DFT results

Calculations on epsilon-GaTe with rev-vdW-DF2 yield an incompressibility of 25 GPa. In experiments on GaTe (C2/m), the bulk modulus is 36.1 GPa (high-pressure diffraction).
Calculations on cotunnite-type SnCl2 ((100) in-plane biaxial strain of +1.5%) with vdW-DF yield a cell volume per atom of 29.6 A^3/atom. In experiments on unstrained SnCl2 (Pnma), the volume is 26.49 Å³/atom (diffraction).
With GFN1-xTB (tight binding), we obtain for MoNbS4 in P-6m2 ((0001) in-plane biaxial strain of +2.4%) an electronic DOS in a window of about ±0.2 eV centered on the Fermi energy of 0.782 states/eV per atom, a ΔE vs. the undeformed cell of 10.14 meV per atom and an avg. in-plane stress (+ = tension) of 3.680 GPa.
Calculations on In2GeSiO7 in Cm with PW91 yield a conduction-band effective mass of 0.30 m₀.
Calculations on Li2O in Pn-3m with PBEsol+SOC (remark: doubtful: the cell is unstable against strain in DFT) yield an elastic constant C11 of 46.77 GPa, an elastic constant C12 of 55.72 GPa and an elastic constant C44 of 32.35 GPa.
Calculations on calcite-type GaBO3 in R-3c (+2.4% biaxial strain in the (0001) plane, other dimensions held) with DFT (PBEsol) yield a ΔE vs. the undeformed cell of 16.30 meV per atom and an avg. in-plane stress (+ = tension) of 12.51 GPa.
Calculations on YAlN2 in P4/mmm with PET-MAD-S 1.6 (machine-learned potential) yield a lowest zone-centre optic mode frequency (negative when imaginary) of -325.9 cm^-1.
With DFT (PBE), we obtain for a two-dimensional structure of WTe2 an electron work function of 4.36 eV.